DFT results

Y2ZrP3 (space group P-3m1) by LAK (remark: doubtful: it includes the strain energy of another functional's geometry) => E_form -1.67 eV/atom
orthorhombic manganese tetraboride (MnB4) (space group Immm), +3% shear, axes [001] and [100] by r2SCAN => total magnetic moment per atom 0.13 μB/atom
trigonal CoRu7W2 (space group P3m1) by PBEsol+SOC => total magnetic moment per atom 0.04 μB/atom
CrCoFe6 (space group I4/mmm) by PET-OMat-S (machine-learned potential) => V/N 11.5 A^3/atom
tetragonal Ba4PBiS (space group I4mm) by r2SCAN => mh* (harmonic average over directions) 0.712 mₑ
Cd7S5SeTe (space group R3m) by PET-OMat-S (machine-learned potential) => E_form -0.60 eV/atom
orthorhombic zirconium pentatelluride (ZrTe5) (space group Cmcm), uniaxial [001] strain of +0.75% by rev-vdW-DF2 => V/N 33.8 A^3/atom
HCdOF (space group Pmn21) by PBEsol => V/N 11.4 A^3/atom
MgZn3Hg2Te6 (space group C2), -1.6% biaxial strain in the (001) plane by PET-OMAD-S (machine-learned potential) => E_strain 2.274 meV atom⁻¹, ⟨σ∥⟩ (tension positive) -0.752 GPa
trigonal Sn2PbSe2Te (space group P3m1) by PET-OMAD-S (machine-learned potential) => lowest zone-center optical phonon frequency (negative if imaginary) 32.30 cm⁻¹
corundum-type titanium(III) oxide (space group R-3c), uniaxial [1-100] strain of -1.5% by r2SCAN => average lateral strain 0.506 %
C10H4Cl5NO2S (space group P-1), -3% uniaxial strain along [001] by BEEF-vdW => average electron effective mass 5.18 mₑ
orthorhombic Ir4MnV3 (space group Cmmm) by PET-OMat-S (machine-learned potential) => E_form -0.46 eV/atom
AlB2-type manganese diboride, +3.38% shear, axes [1-100] and [0001] by LDA => mean density of states in a window of roughly ±0.4 eV centred on EF 0.298 states/eV per atom, maximum site-projected spin moment 2.166 μB; vs experiment: unstrained MnB2 (P6/mmm): ordered moment = 2.6 μB (powder, for Mn, neutron diffraction)
K2BaMnV2O8 (space group P-3m1), +1% biaxial strain in the (11-20) plane by EV93 => average electron effective mass 1.90 mₑ
rhombohedral In3Te4 (space group R-3m), uniaxial [1-100] strain of -1.6% by HSE06+D3(BJ) => mean density of states in a window of roughly ±0.2 eV centred on EF 0.187 states/eV per atom
HfZrTaO6 (space group I4mm) by r2SCAN => cell length a 3.573 Å, unit-cell parameter c 14.99 Å, ρ 9.487 g/cm3, average nearest-neighbor distance 2.164 Å
monoclinic Sn3Co7 (space group C2/m) by HSE06 => total magnetic moment per atom 1.15 μB/atom
hexagonal Ru3VTa2 (space group P6_3/mmc) by r2SCAN => E_form -0.27 eV/atom
monoclinic TiMn2S4 (space group Cm), +1.6% biaxial strain in (001), no Poisson relaxation by PBEsol => mean density of states in a window of roughly ±0.2 eV centred on EF 0.769 states/eV per atom, degree of spin polarisation around EF -25.75 %, maximum site-projected spin moment 2.375 μB, E_strain 3.220 meV atom⁻¹, ⟨σ∥⟩ (tension positive) 1.355 GPa
CdAsI (space group P21/m) by HSE06+D3(BJ) => mean density of states in a window of roughly ±0.2 eV centred on EF 0.126 states/eV per atom
monoclinic Bi3Se2S2 (space group C2/m) by PET-OMat-S (machine-learned potential) (remark: without LO-TO splitting) => ω_max(Γ) 217 cm⁻¹
Sb2S3 (space group R-3c) by PBEsol (remark: doubtful: it relaxed to a cell whose proportions differ from the given one's by over 8%) => mh* (harmonic average over directions) 0.240 mₑ, median optical transition energy 2.716 eV
orthorhombic Ru7Ti2 (space group Fmmm) by r2SCAN => V/N 14.6 A^3/atom